Experimentally, Fe3O4 (Fd-3m) has an ordered moment of 3.82 μB (for Fe, A site, polarized neutron diffraction).
Task: estimate the BEEF-vdW result for inverse spinel Fe<sub>3</sub>O<sub>4</sub>.
Answer: Fe spin moment 3.49 μB

Measurements on FeBr2 (P-3m1) find an ordered moment of 4.4 μB (CdI2 type, for Fe, extrapolated to 0 K).
Q: What does revTPSS give for FeBr2 (P-3m1)?
A: The Fe spin moment is 3.46 μB.

As measured, ZnFe2O4 (Fd-3m) has an ordered moment of 4 μB (spinel, for Fe, extrapolated to 0 K).
Q: What does r²SCAN+U give for spinel ZnFe2O4 (Fd-3m)?
A: The Fe spin moment is 4.01 μB and the O spin moment is 0.28 μB.

Q: What does vdW-DF3-opt2 give for marcasite FeTe2 (Pnnm)?
A: The Fe spin moment is 0.00 μB.

In the lab, Mo3Fe2O8 (P63mc) shows an ordered moment of 4.6 μB (for Fe, 4.2 K, neutron powder diffraction).
Task: estimate the hybrid DFT (HSE06) result for Mo<sub>3</sub>Fe<sub>2</sub>O<sub>8</sub> (#186).
Answer: Fe spin moment 3.46 μB and Mo spin moment 0.01 μB

Task: estimate the optB88-vdW result for andradite (Fe<sub>2</sub>Ca<sub>3</sub>Si<sub>3</sub>O<sub>12</sub>).
Answer: Fe spin moment 3.84 μB

Experimentally, FeNdO3 (Pnma) has an ordered moment of 4.57 μB (orthorhombic perovskite, powder, for Fe, neutron diffraction).
Task: estimate the PBE+D3 result for FeNdO<sub>3</sub> (#62) (remark: 4f moments left out).
Answer: Fe spin moment 3.54 μB

Task: estimate the rVV10 result for Fe2MnGa (Fm-3m).
Answer: Fe spin moment 0.00 μB and Mn spin moment 2.17 μB

Experimentally, FeGe (P6/mmm) has an ordered moment of 1.67 μB (hexagonal, for Fe, 4.2 K).
Q: What does vdW-DF2 give for hexagonal FeGe (P6/mmm)?
A: The Fe spin moment is 1.65 μB.

Q: What does revPBE give for FeGeO<sub>6</sub>H<sub>6</sub> (#1)?
A: The Fe spin moment is 3.45 μB.

Measurements on FeTe (P4/nmm) find an ordered moment of 2 μB (for Fe, approximate, slightly off-stoichiometric).
Q: What does revTPSS give for tetragonal FeTe (#129)?
A: The Fe spin moment is 2.02 μB.

As measured, PtFe3 (Pm-3m) has an ordered moment of 2.7 μB (for Fe) and an ordered moment of 0.5 μB (Cu3Au type, for Pt, 4.2 K, atomically ordered).
Q: What does LAK give for L12 PtFe<sub>3</sub>?
A: The Fe spin moment is 3.25 μB and the Pt spin moment is 0.45 μB.